First-principles data

With r²SCAN+D4, we obtain for MnPd (space group Pm-3m) (remark: in its own antiferromagnetic order) a magnetic moment per atom of 0.0 μB per atom. With HSE06, we obtain for Ru2VSi (space group Fm-3m) (remark: in its own antiferromagnetic order) a magnetic moment per atom of 0.0 μB per atom. With r²SCAN+U+rVV10, we obtain for tolbachite (CuCl2) (remark: in its own antiferromagnetic order) a magnetic moment per atom of 0.0 μB per atom. With PBE, we obtain for delafossite CuFeO2 (space group R-3m, rhombohedral) (remark: in its own antiferromagnetic order) a magnetic moment per atom of 0.0 μB per atom. Experiment gives it a saturation moment per atom of 1.25 μB (delafossite, rhombohedral, powder, in a saturating field, 8 K, pulsed-field magnetization). Calculations on Heusler Co2TiSn with r²SCAN+D4 yield a magnetic moment per atom of 0.5 μB per atom. In the lab, it shows a saturation moment per atom of 0.482 μB (L2_1). With MS2, we obtain for LaTi2Al20 (space group Fd-3m, cubic) a magnetic moment per atom of 0.0 μB per atom. Calculations on V2CAs (space group P63/mmc) with HSE06+D3 yield a magnetic moment per atom of 0.0 μB per atom. Calculations on CeCu2Si2 (space group I4/mmm, tetragonal) with optB86b-vdW (remark: in its own antiferromagnetic order) yield a magnetic moment per atom of 0.0 μB per atom. With PBE+U, we obtain for beta-MnS (space group F-43m, cubic) (remark: in its own antiferromagnetic order) a magnetic moment per atom of 0.0 μB per atom. With PBE0, we obtain for berthierite (FeSb2S4) (remark: in its own antiferromagnetic order) a magnetic moment per atom of 0.0 μB per atom. With BEEF-vdW, we obtain for Ni2MnGa (space group Fm-3m) a magnetic moment per atom of 1.1 μB per atom. When it is measured, the saturation moment per atom is 1.04 μB (L21, spontaneous magnetisation at 4.2 or 5 K). Calculations on BaCoF4 (space group Cmc21, orthorhombic) with revPBE (remark: in its own antiferromagnetic order) yield a magnetic moment per atom of 0.0 μB per atom. Calculations on red bronze KMo3O9 (space group C2/m, monoclinic) with LAK yield a magnetic moment per atom of 0.0 μB per atom. With r2SCAN, we obtain for Magnéli phase V5O9 a magnetic moment per atom of 0.5 μB per atom. Calculations on europium iron garnet (Eu3Fe5O12) with RPBE yield a magnetic moment per atom of 1.1 μB per atom. When it is measured, the saturation moment per atom is 0.139 μB (garnet, 0 K). With LAK, we obtain for rhombohedral Sm (remark: in its own antiferromagnetic order; 4f moments left out) a magnetic moment per atom of 0.0 μB per atom.